Simulation summary

r2SCAN+rVV10 gives Am1 Cl6 Na1 Rb2 [C2/m] a hole effective mass along b of 5.6 m_e and a hole effective mass at 17° from the normal to the ab plane of 25 m_e.
r²SCAN gives Al1 Au2 Sc1 [P6<sub>3</sub>/mmc] an average Sc Bader charge of 1.69 e, an average Au Bader charge of -1.70 e and an average Al Bader charge of 1.70 e.
r²SCAN predicts that Am1 Ba2 O6 Y1 [Fm-3m] has a formation energy of -3.2 eV/atom.
r²SCAN gives In1 Sr4 Zn2 [R-3m] an imaginary part of the dielectric constant due to interband transitions at 0.5 eV of 57, an imaginary part of the dielectric constant due to interband transitions at 0.75 eV of 54, an imaginary part of the dielectric constant due to interband transitions at 1 eV of 39, an imaginary part of the dielectric constant due to interband transitions at 1.25 eV of 26, an imaginary part of the dielectric constant due to interband transitions at 1.5 eV of 15 and an imaginary part of the dielectric constant due to interband transitions at 2 eV of 9.3.
r²SCAN predicts that Hf2FeGe [P21/m] has a logarithmic volume derivative of the magnetic moment of 1.52 and a bulk modulus under hydrostatic loading of 137 GPa.
r2SCAN+rVV10 predicts that Au4 Bi3 Sn2 [C2/m] has a density of electronic states at ε<sub>F</sub> of 0.44 per eV per atom.
r²SCAN predicts that BaRhCuZn [R3m] has a wavelength of the reflectance dip of 410 nm and a R at the reflectance dip of 44 %.
r2SCAN+rVV10 gives Ba2CuAuAs2 [P-6m2] (remark: metallic, and in good metals electrons carry most of the heat) a B/G ratio of 1.73, a longitudinal sound velocity of 3.82 km/s, a speed of sound (transverse waves) of 2.18 km/s, an average speed of sound of 2.42 km/s, a θ<sub>D</sub> of 243 K and a κ<sub>L</sub>,min of 0.52 W/m·K.
HSE predicts that Ag1 Bi1 Co1 F6 [P-31c] has a calculated electronic band gap of 4.1 eV.
r2SCAN+rVV10 predicts that β-copper(I) tetrachloroaluminate has an atomic volume of 23 A^3/atom. In experiments on it, the volume is 25.06 Å³/atom (293 K, diffraction).
r²SCAN predicts that Ga2 Sc1 Y2 [P4/mbm] has a bare Drude plasma energy of 2.01 eV, a smallest principal value of unscreened ħω_p of 1.63 eV, a lowest bulk plasmon energy of 13.55 eV, a LSPR quality factor −ε′/ε″ (λ = 633 nm) of 0.49, a solar absorptance α<sub>s</sub> (opaque) of 45 % and a visible light transmittance of a 10 nm film of 45 %.
r2SCAN+U gives cobalt antimonate (CoSb<sub>2</sub>O<sub>6</sub>) [P321] an effective mass of holes in the a–b plane of 13 m_e and a hole effective mass along c of 12 m_e.
r²SCAN gives O6 Rh2 Sr1 [P-31m] a magnetic moment of 0.0 Bohr magnetons per atom.
r²SCAN gives Ag2 In1 La6 [Immm] a formation energy of -0.2 eV/atom.
r²SCAN predicts that BaRuZn3 [Pm-3m] has a real part of the dielectric function at 633 nm of 1.5 and an imaginary permittivity ε″ at 633 nm of 8.4.
r²SCAN gives K3V(O2)4 [I-42m] a bulk elastic modulus of 40 GPa.